Simulation summary

cubic Li6AsO5Cl (space group F-43m, No. 216); HSE06@PBE; calculated lowest direct bandgap 5.659 eV
monoclinic SnSi2Ge3 (space group Cc, No. 9), (001) in-plane biaxial strain of +1.5%; HSE06@PBE; calculated lowest direct bandgap 0.698 eV
orthorhombic GeZnO2 (space group Pmma, No. 51); rVV10 (remark: doubtful: the gap is so narrow that the bands may be crossed or inverted); calculated lowest direct bandgap 0.122 eV
rhombohedral Cs2LiScCl6 (space group R-3m, No. 166); HSE; calculated lowest direct bandgap 5.510 eV
rock salt cesium fluoride (space group Fm-3m, No. 225); HSE06@PBE; calculated lowest direct bandgap 7.588 eV
rhombohedral ordered Mg0.2Zn0.8O (space group R3m, No. 160), (0001) in-plane biaxial strain of +0.5%; PBEsol0; calculated lowest direct bandgap 3.302 eV [experiment: Mg0.2Zn0.8O (alloy, Fm-3m): smallest direct gap 4.73 eV (film, abstract says band gap)]
monoclinic ordered In0.5GaAl0.5Se3 (space group Cm, No. 8); HSE06@PBE; calculated lowest direct bandgap 0.993 eV
trigonal Al3P2As (space group P3m1, No. 156), uniaxial strain ∥ [0001]: -0.5%; GW (G0W0@PBE); calculated lowest direct bandgap 3.116 eV
GeSb2SeTe3, freestanding sheet, -2.4% in-plane biaxial strain; r²SCAN; calculated lowest direct bandgap 0.707 eV
monoclinic ordered Al0.25Ga0.75N (space group Cm, No. 8); PBE0@PBE; calculated lowest direct bandgap 4.588 eV [experiment: Al0.25Ga0.75N (alloy, P63mc): band gap 3.95 eV (film, 106 nm, 300 K, spectroscopic ellipsometry)]
hexagonal InScO3 (space group P63/mmc, No. 194); GW (G0W0@PBE); calculated lowest direct bandgap 3.626 eV
orthorhombic ordered RbGeCl1.5I1.5 (space group Pmmm, No. 47); HSE06@PBE; calculated lowest direct bandgap 0.822 eV
spinel cadmium aluminate (space group Fd-3m, No. 227); PBEsol+D3(BJ); calculated lowest direct bandgap 2.711 eV
tetragonal ordered In0.2Ga0.8P (space group I-4, No. 82), cell parameters taken from InGa4As5; PBEsol0; calculated lowest direct bandgap 2.094 eV
cubic perovskite rubidium magnesium fluoride; HSE06@PBE; calculated lowest direct bandgap 9.686 eV
Si2CN4 (space group Aea2), +3.6% biaxial strain in the (001) plane; PBE0@PBE; calculated lowest direct bandgap 6.352 eV